Simulation summary

- CaZr2CF4 (P-3m1, #164): r2SCAN+rVV10 width of the transparency window above the lowest plasmon 0.25 eV, hyperbolic bandwidth 1.68 eV, C* 43, CIELAB L* 69, CIELAB a* 15, yellowness (b*) 40
- KBi (P4/mmm, #123): r2SCAN, for the best-conducting or the mean polarisation Epl of the lowest plasmon mode (best-conducting or average polarization) 3.65 eV
- RuBeGe (P4/nmm): r²SCAN calculated VBM–CBM gap 0.00 eV
- CdI2-type hafnium disulfide: derived from a calculation of effective masses (r2SCAN on HSE06+D3's structure, without spin-orbit coupling) average in-plane hole effective mass (r2SCAN) 2.47 m_e
- NaCuZrS3 (Cmcm): HSE calculated smallest direct band-gap energy Eg,dir 1.43 eV [lab value: band gap 1.4 eV (powder, diffuse reflectance)]
- RbSeO2F (Pna2_1, #33), no spin: r²SCAN density 3.92 g/cm³, cohesive energy of the solid 3.62 eV/atom
- Na2HgSiS4 (I-4, #82): DD-r2SCANH with spin-orbit coupling calculated VBM–CBM gap 4.02 eV
- BaThBr6 (Pmma, #51): r2SCAN+rVV10 density 5.68 g/cm³, formation energy with respect to competing phases 45 meV per atom, cohesive energy of the solid 4.34 eV/atom
- Rb4CdBr6 (R-3c): r2SCAN+rVV10 net spin moment 0.00 Bohr magnetons per atom
- SrZnAsF (P4/nmm, #129): r2SCAN, of the electrons alone refractive index anisotropy (Δn) 0.667, refractive index n 2.614
- CsHgTeF (Cmc2_1, #36), gap: own, wavelength: 589, thickness: 500: r2SCAN with independent particles and r2SCAN+rVV10's gap high-frequency dielectric constant ε∞ in the independent-particle approximation 6.60
- hexagonal copper(II) selenide: r2SCAN+rVV10 lowest of the three principal plasma energies 1.50 eV, flat-surface absorptance averaged over the solar spectrum 59 %, plasmonic quality factor −ε1/ε2 at 633 nm 0.00, power reflection coefficient at 633 nm 27 %
- KGaSe2 (C2/c, #15): r2SCAN+rVV10 net spin moment 0.00 Bohr magnetons per atom
- BeC2N3Te (C2/m): r2SCAN+rVV10 density 3.17 g/cm³, formation energy with respect to competing phases 432 meV per atom, cohesive energy of the solid 5.12 eV/atom, density of states at the Fermi energy 0.09 per eV per atom
- CaMg2PdAg2 (P-3m1): GGA-PBEsol formation energy per atom -0.35 eV/atom
- PtTe (R-3m): rev-vdW-DF2 net spin moment 0.00 Bohr magnetons per atom
- TlSb2 (Imma, #74): r²SCAN volume per atom 31.8 A^3/atom
- Li2Al2Te3Se (C2): r2SCAN+rVV10 formation energy per atom -0.92 eV/atom
- Li4BeN2 (Immm): optB86b-vdW formation energy per atom -0.64 eV/atom
- Hf2V2AlC2N (P6_3/mmc, #194): r²SCAN volume per atom 12.1 A^3/atom
- CsSnIBr2 (P4/mbm): r²SCAN formation energy per atom -1.26 eV/atom
- Ba3Ca2Au2Te2 (R-3m, #166): r2SCAN+rVV10 density 5.57 g/cm³, formation energy with respect to competing phases 89 meV per atom, cohesive energy of the solid 3.87 eV/atom, density of states at the Fermi energy 0.29 per eV per atom
- CaTi2O4 (C2/m, #12): r2SCAN+rVV10 formation energy per atom -3.21 eV/atom
- CaSnP2 (P3m1, #156): HSE calculated VBM–CBM gap 0.00 eV